Calculated properties

1. ordered HfS0.5Se1.5 [No. 156], -1.2% uniaxial strain along [11-20]: HSE06 calculated smallest valence-to-conduction band gap at the same k-point 1.844 eV; vs experimental value: unstrained HfS0.5Se1.5 (alloy, P-3m1): band gap 1.35 eV (300 K, optical absorption edge)
2. AgPS3 [No. 12]: PET-OMat-S (machine-learned potential) mean atomic volume 24.9 Å³ per atom; vs experimental value: volume 21.13 Å³/atom (diffraction)
3. orthorhombic calcium chloride [No. 58], +2% biaxial strain in the (100) plane, other dimensions held: AM05 calculated smallest valence-to-conduction band gap at the same k-point 5.373 eV; vs experimental value: unstrained CaCl2 (Pnnm): band gap 10.5 eV (single crystal, XPS and quantum yield)
4. GdScO3 [P3m1]: WC highest spin moment of any atom 6.886 μB
5. shandite (Ni3Pb2S2): r2SCAN mean atomic volume 17.8 Å³ per atom; vs experimental value: volume 17.51 Å³/atom (diffraction)
6. ScZnAlO4 [No. 160]: MACE-MPA-0 (machine-learned potential) lowest Γ-point phonon frequency excluding acoustic modes (imaginary reported as negative) 86.60 cm-1
7. ordered Ge0.25Si0.75 [No. 156]: LDA G_VRH 63.29 GPa, E_VRH 154.3 GPa, second-order elastic constant C11 186.6 GPa, second-order elastic constant C12 51.03 GPa, second-order elastic constant C13 33.43 GPa
8. Y4Sc2InGaN8 [Cm]: PBEsol shortest Ga–X distance (X in the first shell) 2.156 Å, maximum first-shell bond length around gallium 2.286 Å
9. CoPt2NiGe4 [No. 6], +1.6% uniaxial strain along [100]: r2SCAN mean atomic volume 14.8 Å³ per atom
10. Al3B3N5P [No. 156], at 2 GPa: LDA mean atomic volume 9.2 Å³ per atom
11. BeAl2CSi [No. 156], at 3 GPa: PBE mean atomic volume 14.3 Å³ per atom
12. ordered Cd0.5Zn0.5S [No. 156]: PBEsol total-energy difference E − E_R3m 0.90 meV atom⁻¹
13. Fe2PtPdNi4 [No. 47]: EAM (force field) B0 166 GPa
14. GaBP2 [R3m]: PBEsol G_VRH 80.68 GPa, E_VRH 194.9 GPa, second-order elastic constant C11 212.2 GPa, second-order elastic constant C12 51.37 GPa, second-order elastic constant C13 49.96 GPa
15. ordered InP0.5As0.5 [No. 156]: RPBE lowest Γ-point phonon frequency excluding acoustic modes (imaginary reported as negative) 37.83 cm-1
16. Ag4Cu3In3 [No. 38]: r2SCAN+D4 DOS within ~0.2 eV of EF 0.257 states/eV per atom
17. trigonal selenium [No. 154]: PBEsol+D3(BJ) (remark: doubtful: the gap is so narrow that the bands may be crossed or inverted) calculated band gap 0.13 eV; vs experimental value: band gap 1.8 eV (0 K)
18. Sr2HfRuO6 [No. 123]: PBE ρ 6.846 g/cm³, average nearest-neighbour interatomic distance 2.174 Å, lattice parameter a 4.059 Å, unit cell dimension c 8.108 Å, mean bond length between the Ru site and its 4 nearest neighbours 2.008 Å
19. monoclinic hafnium oxide, +1.2% biaxial strain in the (001) plane: r2SCAN lattice parameter a 5.154 Å, lattice parameter b 5.221 Å, unit cell dimension c 5.220 Å, ρ 10.11 g/cm³, average nearest-neighbour interatomic distance 2.084 Å, shortest Hf–X distance (X in the first shell) 2.055 Å; vs experimental value: HfO2 (P21/c): a = 5.116, b = 5.172, c = 5.295 Å (on the paper's own axes); unstrained HfO2 (monoclinic, P21/c): density 10.3 g/cm³ (powder)
20. zincblende Sn0.5Ge0.5, -1.5% biaxial strain in the (001) plane: PBEsol mean atomic volume 28.0 Å³ per atom
21. Rb2FBr [P4/mbm], -1% uniaxial strain along [100]: r2SCAN conduction-band effective mass 0.42 m0
22. ordered Sn1.5Ge1.5N4 [No. 166]: PBE calculated band gap 0.25 eV
23. 1T-platinum disulfide, -3.6% biaxial strain in the (0001) plane: GW (G₀W₀@LDA) calculated band gap 1.28 eV; vs experimental value: unstrained PtS2 (P-3m1): band gap 0.95 eV (layer-type structure)
24. CaAl2HfO6 [No. 123], on the lattice of SrAl2HfO6: PBEsol (remark: doubtful) harmonic average of the effective mass of holes over crystal directions 0.807 m0
25. Co3NiIn2 [Amm2]: PBE DOS within ~0.2 eV of EF 1.314 states/eV per atom, spin polarisation near the Fermi level -65.72 %, highest spin moment of any atom 1.480 μB
26. niobium arsenide [No. 109]: PBEsol (remark: doubtful) second-order elastic constant C44 50.16 GPa, Hill-averaged Poisson ratio 0.319, longitudinal sound speed in the polycrystalline material 5.818 km s⁻¹, polycrystalline shear wave velocity 2.998 km s⁻¹, Debye temperature from elastic constants 387.8 K; vs experimental value: Debye temperature 450 K (Weyl semimetal phase, single crystal, calorimetric, thermal relaxation calorimetry)
27. HfSiC2 [No. 156]: GW (G₀W₀@PBE) calculated band gap 1.05 eV
28. SiC [P3m1], +1.5% biaxial strain in the (0001) plane, other dimensions held: PBE calculated smallest valence-to-conduction band gap at the same k-point 2.848 eV; vs experimental value: unstrained SiC (3C, F-43m): smallest direct gap 6.0 eV (298 K)
29. Sc2Ga2P2SbAs [No. 25]: SevenNet-0 (machine-learned potential) (remark: doubtful: it relaxed to a cell whose proportions differ from the given one's by over 8%; without LO-TO splitting) highest-frequency Γ mode without LO–TO splitting 339 cm-1
30. HfSnSi2O8 [I-4]: PBE calculated band gap 3.10 eV
31. ordered Ge0.5Si0.5O2 [No. 173]: PBE calculated band gap 4.20 eV
32. W7Ta [No. 12]: SevenNet-0 (machine-learned potential) E_form -0.13 eV atom⁻¹